PET-OMat-S (machine-learned potential) gives tetragonal CdZn2S3 (space group #119) (-1% biaxial strain in the (001) plane) an energy difference ΔE with respect to the unstrained lattice of 1.034 meV/atom and a mean in-plane stress (negative in compression) of -0.760 GPa.
PBE predicts that trigonal CoNiTe2 (space group #164) (at 5 GPa) has a volumetric change of -4.123 %.
r2SCAN gives Ni2CuSn (space group Amm2) an electronic DOS in a window of about ±0.2 eV centered on the Fermi energy of 0.578 states/eV per atom.
PBEsol gives an ultrathin sheet of VS2 (on the lattice of TaS2) a total magnetic moment per atom of 0.28 μB per atom.
PBEsol predicts that trigonal YSc5N6 (space group #164) (-1.2% biaxial strain in the (0001) plane) has an electronic DOS in a window of about ±0.4 eV centered on the Fermi energy of 0.044 states/eV per atom, an energy difference ΔE with respect to the unstrained lattice of 5.197 meV/atom and a mean in-plane stress (negative in compression) of -5.810 GPa.
PBE predicts that monoclinic Cd3SeTe2 (space group #8) (-0.5% uniaxial strain along [001]) has a calculated energy band gap of 0.64 eV.
PBEsol gives orthorhombic GaAlAs2 (space group #31) a mass density of 4.485 g/cm3, an average nearest-neighbor distance ⟨dNN⟩ of 2.453 Å, a lattice constant a of 4.001 Å, a length of lattice vector b of 6.927 Å, a c lattice constant of 6.586 Å and a mean As-site bond distance (CN = 4) of 2.456 Å.
TPSS gives alpha-TiO a volume of 10.7 Å3/atom. Measurements on it find a volume of 10.80 Å³/atom (diffraction).
PBEsol predicts that monoclinic ScAlO3 (space group #8) (remark: doubtful) has a harmonic average of the effective mass of holes over crystal directions of 1.703 m0.
LDA gives monoclinic YScSi2O7 (space group #5) a calculated energy band gap of 4.51 eV.
PET-OMat-S+D3(BJ) (machine-learned potential) predicts that orthorhombic Ga2AlPAs2 (space group #44) (+1.2% uniaxial strain along [001]) has a volume of 22.0 Å3/atom.
LDA gives tetragonal Fe3Co2Ni (space group #123) (+2% uniaxial strain along [001]) (remark: doubtful: the average over energy may be far from the value at the Fermi level itself, and can even change the other way) an electronic DOS in a window of about ±0.2 eV centered on the Fermi energy of 1.192 states/eV per atom and a spin polarisation in the vicinity of the Fermi level of -73.23 %.
PBEsol gives TiWO5 (space group Pmn21) a volume of 13.1 Å3/atom.
PBEsol predicts that tetragonal Hg2STe (space group #115) (+1% biaxial strain in the (001) plane) has a volume of 29.9 Å3/atom.
LDA gives an ultrathin sheet of Ga4SeS3 (-1.6% uniaxial strain in its plane, at right angles to a shortest lattice vector) (remark: doubtful) a harmonic average of the effective mass of holes over crystal directions of 4.311 m0.
r2SCAN+rVV10 predicts that rhombohedral PbSi4CGe4 (space group #160) (remark: doubtful: it includes the strain energy of another functional's geometry) has an E_form of 0.42 eV per atom.